First-principles data

1. Cu8SiGe3 in I4mm: PBEsol atomic volume 13.3 A^3/atom
2. orthorhombic Ca₃MgS₄ in Cmmm: PBEsol atomic volume 21.2 A^3/atom
3. monoclinic Ca₂MnRe₃O₁₆ in Cm: r2SCAN+D3(BJ) atomic volume 15.5 A^3/atom
4. orthorhombic ordered Hg₀.₅Zn₀.₅S in Pmn2₁: PET-MAD-S 1.6 (machine-learned potential) atomic volume 22.6 A^3/atom
5. tetragonal Na₂MgSnSe₄ in I4̄: PBEsol atomic volume 28.7 A^3/atom
6. orthorhombic V₃BC in Cmcm: MACE-MPA-0 (machine-learned potential) atomic volume 10.1 A^3/atom
7. tetragonal Au₈Sn in I4/mmm: PET-OMat-S (machine-learned potential) atomic volume 18.6 A^3/atom
8. Sc6As3Sb2Bi in C2/m: PET-MAD-S 1.6 (machine-learned potential) atomic volume 23.1 A^3/atom
9. orthorhombic La₂PtPd₂ in Immm: PBEsol atomic volume 22.1 A^3/atom
10. Y7Ni2Se2 in Imm2: r2SCAN atomic volume 24.7 A^3/atom
11. orthorhombic ordered Cs₀.₇₅Na₀.₂₅Te in Immm: PBEsol atomic volume 47.2 A^3/atom
12. triclinic La₁₈Ir₃Co₂Ni in P1̄: r2SCAN atomic volume 34.4 A^3/atom
13. monoclinic TaWN₂ in Pc: HISS atomic volume 10.3 A^3/atom
14. B11 TiAg: EAM (force field) atomic volume 17.7 A^3/atom; vs measured: TiAg (P4/mmm): volume = 17.17 Å³/atom (diffraction)
15. CuSn4 in P4/nbm: r2SCAN+SOC atomic volume 24.2 A^3/atom
16. monoclinic Pt₂Ni₃Si₂ in C2/m: r2SCAN atomic volume 12.3 A^3/atom